{"formula": "hcp Ru", "sg": "P63/mmc", "case": "+0.8% biaxial strain in the (0001) plane", "xc": "r²SCAN", "density of states within about 0.2 eV of the Fermi energy [states/eV per atom]": 0.775, "⟨v_F⟩ [10⁵ m/s]": 7.047, "E(ε) − E(0) [meV atom⁻¹]": 3.409, "average in-plane stress (tensile positive) [GPa]": 5.175}
{"formula": "TaPd", "sg": "P4/nmm", "xc": "MN12-SX", "density of states within about 0.2 eV of the Fermi energy [states/eV per atom]": 0.359, "⟨v_F⟩ [10⁵ m/s]": 6.872}
{"formula": "NbSnPtS6", "sg": "P3m1", "case": "at 2 GPa", "xc": "TM", "density of states within about 0.2 eV of the Fermi energy [states/eV per atom]": 0.266}
{"formula": "SrAg2Ga3 intermetallic", "sg": "#191", "xc": "MS0", "density of states within about 0.2 eV of the Fermi energy [states/eV per atom]": 0.276}
{"formula": "Mn4VFeGe2N2", "sg": "I422", "xc": "r²SCAN", "remark": "doubtful", "density of states within about 0.2 eV of the Fermi energy [states/eV per atom]": 0.673, "spin polarization near the Fermi level [%]": -13.56, "largest local magnetic moment (spin contribution) [μB]": 2.476}
{"formula": "Ti2Mo3 intermetallic", "sg": "#12", "xc": "GGA-PBEsol", "density of states within about 0.2 eV of the Fermi energy [states/eV per atom]": 1.037}
{"formula": "RuIr8 intermetallic", "sg": "#139", "case": "+3% uniaxial strain along [100], other dimensions held", "xc": "r²SCAN", "density of states within about 0.2 eV of the Fermi energy [states/eV per atom]": 0.860, "E(ε) − E(0) [meV atom⁻¹]": 25.58, "uniaxial stress σ (positive in tension) [GPa]": 18.29}
{"formula": "VSi2 (vanadium silicide)", "sg": "#139", "xc": "r²SCAN", "density of states within about 0.2 eV of the Fermi energy [states/eV per atom]": 0.378, "⟨v_F⟩ [10⁵ m/s]": 5.417, "shear modulus (VRH average) [GPa]": 138.5, "Young's modulus E in the Hill approximation [GPa]": 332.6, "E − E(P6422) [meV atom⁻¹]": 74.18, "polycrystalline Poisson's ratio ν (Hill average)": 0.201, "measured": "VSi2 (P6222): shear modulus = 142 GPa, Young's modulus = 342.6 GPa (single crystal, Hill average of measured single-crystal elastic constants), Poisson's ratio = 0.158 (single crystal, Hill average of measured single-crystal elastic constants)"}
{"formula": "Lu3O", "sg": "P63/mcm", "case": "-1.6% biaxial strain in the (10-10) plane", "xc": "GGA-PBEsol", "density of states within about 0.2 eV of the Fermi energy [states/eV per atom]": 0.931, "E(ε) − E(0) [meV atom⁻¹]": 5.064, "average in-plane stress (tensile positive) [GPa]": -2.481}
{"formula": "Y2CoNi4Sn3 intermetallic", "sg": "#115", "xc": "PBEsol+SOC", "density of states within about 0.2 eV of the Fermi energy [states/eV per atom]": 0.922, "largest local magnetic moment (spin contribution) [μB]": 1.611, "highest atom-resolved orbital moment m_L in absolute value [μB]": 0.125}
{"formula": "Cr3HfCN3", "sg": "#123", "xc": "GGA-PBEsol", "density of states within about 0.2 eV of the Fermi energy [states/eV per atom]": 0.628, "spin polarization near the Fermi level [%]": 58.65, "largest local magnetic moment (spin contribution) [μB]": 2.497}
{"formula": "VTiNbS6 (vanadium titanium niobium sulfide)", "sg": "#8", "case": "-0.75% uniaxial strain along [010]", "xc": "rev-vdW-DF2", "density of states within about 0.2 eV of the Fermi energy [states/eV per atom]": 0.561, "spin polarization near the Fermi level [%]": 2.93, "largest local magnetic moment (spin contribution) [μB]": 0.910, "E(ε) − E(0) [meV atom⁻¹]": 0.542, "uniaxial stress σ (positive in tension) [GPa]": -1.118}